DFT results

trigonal C3 Ge2 Pb5 (P3m1, No. 156), at 3 GPa by rev-vdW-DF2 => a 3.653 Å, cell parameter along the c axis 19.24 Å, volumetric mass density 9.089 g cm⁻³, ⟨d_NN⟩ 2.454 Å, minimum distance from Pb to its nearest neighbors 2.258 Å, distance from lead to the furthest atom in its first coordination sphere 2.979 Å
rhombohedral Mg1 Pb1 S1 Se1 (R3m, No. 160), (11-20) in-plane biaxial strain of -2.4% by GGA-PBE => a 3.986 Å, cell parameter along the c axis 19.81 Å, volumetric mass density 6.125 g cm⁻³, ⟨d_NN⟩ 2.716 Å, minimum distance from Se to its nearest neighbors 2.718 Å, distance from selenium to the furthest atom in its first coordination sphere 3.022 Å
monoclinic Ga3 Gd1 O6 (Cm, No. 8) by GGA-PBE => a 12.90 Å, cell length b 3.267 Å, cell parameter along the c axis 6.114 Å, volumetric mass density 6.080 g cm⁻³, ⟨d_NN⟩ 1.924 Å, lattice angle β of the conventional cell 101.5 deg
Pt2IrNiSi4 (Pm), +1.5% uniaxial strain along [001] by GGA-PBE => a 5.446 Å, cell length b 3.492 Å, cell parameter along the c axis 6.090 Å, volumetric mass density 10.80 g cm⁻³, ⟨d_NN⟩ 2.400 Å, minimum distance from Ni to its nearest neighbors 2.377 Å
rock-salt CaO (Fm-3m), at 12 GPa by r²SCAN => a 4.675 Å, volumetric mass density 3.646 g cm⁻³, ⟨d_NN⟩ 2.337 Å, minimum distance from Ca to its nearest neighbors 2.337 Å, distance from calcium to the furthest atom in its first coordination sphere 2.337 Å, volume change -8.148 %; vs expt.: CaO (cubic, Fm-3m) at ambient pressure: a = 4.811 Å (powder, phase in biochar gasified at 700 C, XRD Rietveld refinement); CaO (halite, Fm-3m) at ambient pressure: density = 3.35 g/cm³ (calculated from molar volume)
ZrNbN2 (P4/mmm), -1.5% biaxial strain in the (001) plane by GGA-PBEsol => a 3.104 Å, cell parameter along the c axis 4.482 Å, volumetric mass density 8.157 g cm⁻³, ⟨d_NN⟩ 2.195 Å, minimum distance from Nb to its nearest neighbors 2.195 Å, distance from niobium to the furthest atom in its first coordination sphere 2.241 Å
MoGe2 (Pnma), +3.6% uniaxial strain along [100] by GGA-PBEsol => a 6.550 Å, cell length b 3.396 Å, cell parameter along the c axis 8.503 Å, volumetric mass density 8.469 g cm⁻³, ⟨d_NN⟩ 2.593 Å, minimum distance from Mo to its nearest neighbors 2.560 Å; vs expt.: MoGe2 (Pnma): a = 6.343, b = 3.451, c = 8.582 Å (diffraction, on the paper's own axes); unstrained MoGe2 (β, MoSi2 type, I4/mmm): density = 8.91 g/cm³ (X-ray)
rhombohedral scandia (Sc2O3) (R-3c, No. 167), +2% axial strain in the [0001] direction by GGA-PBEsol => a 5.296 Å, cell parameter along the c axis 14.44 Å, volumetric mass density 3.917 g cm⁻³, ⟨d_NN⟩ 2.062 Å, minimum distance from Sc to its nearest neighbors 2.062 Å, distance from scandium to the furthest atom in its first coordination sphere 2.197 Å; vs expt.: unstrained Sc2O3 (cubic, Ia-3): density = 3860 kg/m³
Cu5NiSn2 (Pmm2) by GGA-PBE => a 4.338 Å, cell length b 5.412 Å, cell parameter along the c axis 4.862 Å, volumetric mass density 8.930 g cm⁻³, ⟨d_NN⟩ 2.628 Å
tetragonal Ge1 Te1 Zr1 (P4/nmm, No. 129) by PBE+D3(BJ) => a 3.847 Å, cell parameter along the c axis 8.562 Å, volumetric mass density 7.640 g cm⁻³, ⟨d_NN⟩ 2.844 Å; vs expt.: a = 3.866, c = 8.599 Å (diffraction), density = 7.66 g/cm³ (tetragonal, X-ray density)
tetragonal Cu3 Fe1 (P4/mmm, No. 123), (001) in-plane biaxial strain of +1.2% by GGA-PBEsol => a 3.575 Å, cell parameter along the c axis 3.615 Å, volumetric mass density 8.859 g cm⁻³, ⟨d_NN⟩ 2.528 Å, minimum distance from Fe to its nearest neighbors 2.528 Å, distance from iron to the furthest atom in its first coordination sphere 2.542 Å
ScGaInAlO6 (Cm), +1.6% uniaxial strain along [010] by GGA-PBEsol => a 12.72 Å, cell length b 3.222 Å, cell parameter along the c axis 5.930 Å, volumetric mass density 4.924 g cm⁻³, ⟨d_NN⟩ 1.869 Å, minimum distance from Ga to its nearest neighbors 1.831 Å
HfSiC2 (P3m1) by GGA-PBE => a 3.316 Å, cell parameter along the c axis 16.68 Å, volumetric mass density 7.228 g cm⁻³, ⟨d_NN⟩ 1.995 Å
orthorhombic O4 Si1 Sn1 (Cmmm, No. 65), (001) in-plane biaxial strain of +1% by GGA-PBEsol => a 6.337 Å, cell length b 6.499 Å, cell parameter along the c axis 2.938 Å, volumetric mass density 5.786 g cm⁻³, ⟨d_NN⟩ 1.848 Å, minimum distance from Si to its nearest neighbors 1.780 Å
Ru5Rh (Pmm2), +2% biaxial strain in the (001) plane by GGA-PBE => a 2.777 Å, cell length b 13.15 Å, cell parameter along the c axis 4.664 Å, volumetric mass density 11.86 g cm⁻³, ⟨d_NN⟩ 2.679 Å, minimum distance from Ru to its nearest neighbors 2.663 Å
InTe (P-6m2), -1.5% biaxial strain in the (0001) plane by PBE+D3(BJ) => a 4.245 Å, cell parameter along the c axis 17.49 Å, volumetric mass density 5.899 g cm⁻³, ⟨d_NN⟩ 2.805 Å, minimum distance from Te to its nearest neighbors 2.836 Å, distance from tellurium to the furthest atom in its first coordination sphere 2.839 Å; vs expt.: unstrained InTe (tetragonal, I4/mcm): density = 6.29 g/cm³
rhombohedral Al1 Ga2 In2 P5 (R3m, No. 160), at 0.5 GPa by GGA-PBE => a 4.013 Å, cell parameter along the c axis 49.30 Å, volumetric mass density 3.992 g cm⁻³, ⟨d_NN⟩ 2.413 Å, minimum distance from Ga to its nearest neighbors 2.371 Å, distance from gallium to the furthest atom in its first coordination sphere 2.435 Å
orthorhombic In1 N3 Sc1 Y1 (Imm2, No. 44) by GGA-PBEsol => a 3.310 Å, cell length b 4.694 Å, cell parameter along the c axis 9.824 Å, volumetric mass density 6.325 g cm⁻³, ⟨d_NN⟩ 2.286 Å
hexagonal Ga1 Sb1 Ti6 (P-6m2, No. 187), at 7.5 GPa by r²SCAN => a 5.681 Å, cell parameter along the c axis 4.609 Å, volumetric mass density 6.170 g cm⁻³, ⟨d_NN⟩ 2.820 Å
trigonal C3 Ge3 Pb1 Si5 (P3m1, No. 156) by GGA-PBEsol => a 3.593 Å, cell parameter along the c axis 18.02 Å, volumetric mass density 4.960 g cm⁻³, ⟨d_NN⟩ 2.084 Å, minimum distance from Si to its nearest neighbors 1.871 Å, distance from silicon to the furthest atom in its first coordination sphere 2.374 Å
rhombohedral Fe3 Ru3 S8 (R-3m, No. 166) by GGA-PBE => a 6.870 Å, cell parameter along the c axis 16.60 Å, volumetric mass density 5.340 g cm⁻³, ⟨d_NN⟩ 2.229 Å
trigonal Cd1 O2 Zn1 (P3m1, No. 156), (0001) in-plane biaxial strain of -0.75% by GGA-PBEsol => a 3.354 Å, cell parameter along the c axis 5.678 Å, volumetric mass density 6.298 g cm⁻³, ⟨d_NN⟩ 2.014 Å, minimum distance from O to its nearest neighbors 1.936 Å, distance from oxygen to the furthest atom in its first coordination sphere 2.192 Å
tetragonal tungsten(VI) oxide (P4/ncc, No. 130), -3% axial strain in the [110] direction by GGA-PBEsol => a 5.151 Å, cell parameter along the c axis 7.887 Å, volumetric mass density 7.359 g cm⁻³, ⟨d_NN⟩ 1.830 Å, minimum distance from O to its nearest neighbors 1.765 Å, distance from oxygen to the furthest atom in its first coordination sphere 1.905 Å; vs expt.: unstrained WO3 (P21/c): density = 7.16 g/cm³; unstrained WO3 (P4/ncc): a = 5.288, c = 7.863 Å (diffraction)
rhombohedral As3 Cs1 Hg1 O6 (R3, No. 146), (0001) in-plane biaxial strain of +1% by r²SCAN => a 9.900 Å, cell parameter along the c axis 7.936 Å, volumetric mass density 4.839 g cm⁻³, ⟨d_NN⟩ 1.906 Å, minimum distance from O to its nearest neighbors 1.683 Å, distance from oxygen to the furthest atom in its first coordination sphere 1.824 Å
orthorhombic Ag1 Au1 S1 (Cmcm, No. 63) by GGA-PBEsol => a 4.461 Å, cell length b 7.172 Å, cell parameter along the c axis 7.462 Å, volumetric mass density 9.374 g cm⁻³, ⟨d_NN⟩ 2.387 Å; vs expt.: Ag1 Au1 S1 (petrovskaite): density = 9.44 g/cm³ (X-ray density)
orthorhombic O6 Pb2 Ru1 Ti1 (Pmm2, No. 25), (001) in-plane biaxial strain of +1.6% by GGA-PBE => a 4.018 Å, cell length b 8.149 Å, cell parameter along the c axis 3.926 Å, volumetric mass density 8.518 g cm⁻³, ⟨d_NN⟩ 2.067 Å, minimum distance from Pb to its nearest neighbors 2.556 Å
orthorhombic Ba2 O6 Ti1 Zr1 (Pmm2, No. 25) by GGA-PBEsol => a 4.102 Å, cell length b 8.110 Å, cell parameter along the c axis 4.162 Å, volumetric mass density 6.114 g cm⁻³, ⟨d_NN⟩ 2.139 Å, minimum distance from O to its nearest neighbors 1.823 Å
tetragonal C3 Si2 (I-4m2, No. 119) by r²SCAN => a 2.973 Å, cell parameter along the c axis 21.31 Å, volumetric mass density 3.252 g cm⁻³, ⟨d_NN⟩ 1.817 Å, minimum distance from Si to its nearest neighbors 1.853 Å, distance from silicon to the furthest atom in its first coordination sphere 1.858 Å
tetragonal As2 Co9 Gd1 (I41/amd, No. 141) by PBE+U => a 9.790 Å, cell parameter along the c axis 6.372 Å
hexagonal La2 Mo1 N4 Ti1 (P-6m2, No. 187) by GGA-PBEsol => a 3.148 Å, cell parameter along the c axis 11.70 Å, volumetric mass density 7.897 g cm⁻³, ⟨d_NN⟩ 2.239 Å
trigonal C1 Ge2 Si1 (P3m1, No. 156), at 16 GPa by r²SCAN => a 3.503 Å, cell parameter along the c axis 11.67 Å, volumetric mass density 4.963 g cm⁻³, ⟨d_NN⟩ 2.055 Å, minimum distance from Ge to its nearest neighbors 1.902 Å, distance from germanium to the furthest atom in its first coordination sphere 2.305 Å
Al4TeSe2S (P3m1) by PBE+D3(BJ) => a 3.769 Å, cell parameter along the c axis 16.33 Å, volumetric mass density 3.517 g cm⁻³, ⟨d_NN⟩ 2.471 Å